{"formula": "SrGe3Te4", "sg": "Pm", "case": "on the lattice of BaGe3Te4", "xc": "r2SCAN-L", "median photon energy hν for optical transitions [eV]": 2.722}
{"formula": "CsRbSrH4", "sg": "Cmcm", "xc": "PBEsol", "formation energy from the elements [eV per atom]": -0.32}
{"formula": "AsCu3S4", "sg": "I-42m", "xc": "HSE06", "calculated minimum direct band gap [eV]": 0.938, "experiment": "band gap 1.2 eV"}
{"formula": "Nd2InGa", "sg": "P4/mmm", "case": "on the lattice of La2InGa", "xc": "PBEsol", "degree of spin polarisation around E_F [%]": 73.24, "largest atomic spin magnetic moment [Bohr magnetons]": 3.436}
{"formula": "Mo3Au5", "sg": "Cmmm", "case": "on the lattice of Cr3Au5", "xc": "PBEsol+DMFT", "calculated electronic band gap [eV]": 0.00}
{"formula": "Cu2PbS2Se2Zn", "sg": "Fmm2", "xc": "PET-MAD-S 1.6 (machine-learned potential)", "lowest zone-center optical phonon frequency (negative if imaginary) [1/cm]": 62.55}
{"formula": "BCuHgS4Zn", "sg": "I-4", "xc": "r2SCAN", "volume [Å³/atom]": 17.8}
{"formula": "SSeSi", "sg": "Ima2", "xc": "PBEsol+D3", "electron band mass [m0]": 0.67}
{"formula": "Al7N2P5", "sg": "I-4m2", "xc": "GFN1-xTB (tight binding)", "volume [Å³/atom]": 18.7}
{"formula": "Ag4Au3Sr2", "sg": "Fmmm", "xc": "r2SCAN", "volume [Å³/atom]": 21.7}
{"formula": "SrCu2O2", "sg": "I41/amd", "case": "+1.5% uniaxial strain along [110]", "xc": "r2SCAN", "electron band mass [m0]": 0.35}
{"formula": "AlAs4In4P", "sg": "Imm2", "xc": "PBEsol", "volume [Å³/atom]": 26.4}
{"formula": "Ca2GeO6Sn", "sg": "I4/m", "xc": "rigid-ion Morse (force field)", "lowest zone-center optical phonon frequency (negative if imaginary) [1/cm]": -107.9}
{"formula": "InPt2", "sg": "P63/mmc", "xc": "rev-vdW-DF2", "calculated electronic band gap [eV]": 0.00}
{"formula": "CCrMnSc2Si2", "sg": "Cm", "case": "Cm ordering, 100% unlike pairs", "xc": "PBEsol", "net magnetic moment μ [μB per atom]": 0.05}
{"formula": "ClF5K3Rh", "sg": "Cm", "xc": "LDA", "remark": "doubtful", "electron band mass [m0]": 3.73}
{"formula": "hcp Fe", "sg": "P63/mmc", "case": "spins 120° spiral", "xc": "PBEsol", "calculated electronic band gap [eV]": 0.00, "experiment": "Fe (phase not stated): band gap 0 eV (a metal, no gap)"}
{"formula": "CoNi2Sn3", "sg": "P-3m1", "xc": "AM05", "volume [Å³/atom]": 15.2}
{"formula": "chalcopyrite cadmium silicon arsenide", "case": "-2.25% (100) biaxial strain", "xc": "revM06", "calculated electronic band gap [eV]": 2.86, "experiment": "unstrained CdSiAs2 (chalcopyrite, I-42d): band gap 1.6 eV (298 K)"}
{"formula": "Ga7Pt2Sc", "sg": "I4/mmm", "case": "-1.2% (110) biaxial strain", "xc": "PBEsol", "volume [Å³/atom]": 16.9}
{"formula": "ZnSnSeTe", "sg": "P3m1", "case": "on the lattice of CdSnSeTe", "xc": "r2SCAN+rVV10", "⟨d_NN⟩ [angstrom]": 2.709, "average distance from the Zn site to its 4 nearest neighbors [angstrom]": 2.623}
{"formula": "SrMoO3", "sg": "Imma", "case": "+1.5% uniaxial strain along [001], other dimensions held", "xc": "HSE06", "remark": "doubtful", "density of states within about 0.2 eV of the Fermi energy [states/eV per atom]": 0.352}
{"formula": "BiLaO2Y", "sg": "P4/mmm", "xc": "MACE-MPA-0 (machine-learned potential)", "bulk modulus B [GPa]": 68}
{"formula": "RbMgAuTe2", "sg": "I-4m2", "xc": "r2SCAN", "lowest zone-center optical phonon frequency (negative if imaginary) [1/cm]": -27.89}